PBE+D3(BJ) run on rhombohedral SbBr3 (space group #148), ultrathin sheet, 2 layers finished: ionization potential = 6.6 eV
WC run on perovskite MgGeO3 (space group Pnma), (001) surface, 9.9 Å film finished: ionization potential = 6.8 eV
LDA run on monoclinic In3PAs2(100) slab (space group #5), 12.6 Å film finished: ionization potential = 5.1 eV
PW91 run on tetragonal ScSnSe2I(100) slab (space group #119), 9.0 Å film finished: ionization potential = 5.7 eV
PBE run on rhombohedral Li2NbBiO6(11-20) slab (space group #148), 5.3 Å film finished: ionization potential = 6.7 eV
PBE+D4 run on ordered In0.5Ga0.5Se0.75S0.25, ultrathin sheet (remark: doubtful) finished: ionization potential = 5.9 eV
LDA run on tetragonal Bi2O2Se(101) slab (space group #139), 11.2 Å film finished: ionization potential = 4.9 eV [lab value: Bi2O2Se (I4/mmm): ionisation energy = 5.1 eV (n-type, valence band level)]
PBE run on BeCdSn2P4 (space group I-4), (100) surface, 14.2 Å film finished: ionization potential = 4.7 eV
PBEsol run on chalcopyrite CuGaSe2(110) slab (space group #122), 5.9 Å film finished: ionization potential = 5.3 eV
HSE06 run on AlP, film with its surfaces parallel to the (110) planes, about 8 Å thick finished: ionization potential = 6.3 eV
HSE06@PBE run on orthorhombic BiSbSe3(100) slab (space group #62), 17.4 Å film finished: ionization potential = 5.5 eV
r2SCAN run on GeSb2Te4, ultrathin sheet (remark: doubtful) finished: ionization potential = 4.7 eV
HSEsol run on tetragonal LaZnSbO(100) slab (space group #129), 6.3 Å film finished: ionization potential = 3.2 eV
PBE run on Cu2O (space group Pn-3m), (111) surface, 12.4 Å film finished: ionization potential = 4.8 eV [lab value: ionisation energy = 5.54 eV (cuprite, simple cubic, (111) face, 300 K, photoemission with 6 eV laser light)]
PBEsol run on trigonal K2Sb2HfS6(10-10) slab (space group #147), 17.6 Å film finished: ionization potential = 4.2 eV
revPBE+D3(BJ) run on 1T-SnSSe, ultrathin sheet, 3 layers (remark: doubtful) finished: ionization potential = 5.5 eV
PBE+D3(BJ) run on rhombohedral ordered Zn0.5Hg0.5Te(11-20) slab (space group #160), 9.1 Å film finished: ionization potential = 5.1 eV
PBE0@PBE run on BiSbTe3 (space group R3m), sheet, 1 layer (remark: doubtful) finished: ionization potential = 5.5 eV
LDA run on Zn2SSe (space group P3m1), (11-20) surface, 7.9 Å film finished: ionization potential = 6.2 eV
PBEsol run on tetragonal ZrO2(100) slab, 10.8 Å film finished: ionization potential = 5.8 eV
RPBE+D3(BJ) run on zinc-blende InP (space group F-43m), (110) surface, 12.6 Å film finished: ionization potential = 5.3 eV [lab value: ionisation energy = 5.77 eV (single crystal, (110) face, 1x1 surface)]
PBE+D2 run on rock-salt MgO(001) slab, 10.5 Å film finished: ionization potential = 5.2 eV [lab value: MgO (Fm-3m): ionisation energy = 9.1 eV (UPS)]
PBEsol run on trigonal BeZn3S3Se(11-20) slab (space group #156), 3.7 Å film finished: ionization potential = 6.4 eV
HSE06 run on AlB2N3, ultrathin sheet finished: ionization potential = 6.2 eV